Computed values

Task: estimate the DFT-r2SCAN result for a 2D sheet of thallous oxide [R-3m] (thickness of 2 layers).
Answer: ionization potential 4.9 eV

Q: What does DFT-PBE give for the (010) surface plane of BiSbSTe2 [C2/m] (thickness t = 4.2 Å)?
A: The ionization potential is 5.1 eV.

Q: What does PBE+D3(BJ) give for the (110) surface of zinc-blende CdTe [F-43m] (11.7 Å film)?
A: The electron affinity is 4.0 eV.
As measured, CdTe (zinc blende, F-43m) has an electron affinity of 4.28 eV (300 K).

Q: What does DFT-PBEsol give for Pt2Mo-type Ni2V?
A: The lattice constant a is 2.497 Å, the lattice constant b is 3.518 Å, the lattice constant c is 7.506 Å, the density is 8.478 g/cm³, the mean distance to the nearest neighbour is 2.487 Å and the shortest distance between two atoms is 2.484 Å.
In experiments on it, a = 2.559, b = 3.549, c = 7.641 Å (diffraction, on the paper's own axes).

Q: What does DFT-r2SCAN give for the (010) surface plane of NbHf5C6 [C2/m] (thickness t = 4.9 Å)?
A: The work function is 3.5 eV.

Q: What does DFT-PBE give for MnP-type vanadium(II) sulfide?
A: The density of states within about 0.2 eV of the Fermi level is 0.946 states/eV per atom.

Task: estimate the vdW-DF2 result for the (010) surface plane of dilead trioxide [Cmcm] (thickness t = 22.2 Å).
Answer: electron affinity 4.3 eV

Task: estimate the DFT-PBEsol result for AlB5O [C2/m].
Answer: mean electron effective mass 0.37 electron masses

Task: estimate the DFT-r2SCAN result for a neutral N_i center in AlCoFe2 [P4/mmm] (32-atom host supercell).
Answer: density of states within about 0.4 eV of the Fermi level 0.620 states/eV per atom, spin polarisation near the Fermi level -44.83 %, net spin moment of the cell 48.07 μB and largest spin moment on one atom 2.724 μB

Q: What does DFT (LDA) give for Ni2GeO4 [Fd-3m] (remark: doubtful)?
A: The largest spin moment on one atom is 1.518 μB.
Measurements on it find an ordered moment of 2.2 μB (spinel, for Ni, neutron diffraction).

Task: estimate the DFT-PBEsol result for a F_O center (next to 1 Si) in ordered Sn0.5Si0.5O2 [Cmmm] (+0.8% (001) epitaxial strain ({001} in tetragonal indexing), dopant fraction 1/16).
Answer: lattice constant a 6.329 Å, lattice constant b 6.487 Å, lattice constant c 2.977 Å, mean distance from the doped site to its nearest neighbour 1.751 Å and change in volume per atom 1.260 %

Q: What does DFT-PBE give for the (11-20) surface plane of TaSiC2 [R3m] (thickness t = 6.4 Å)?
A: The calculated band gap is 0.2 eV.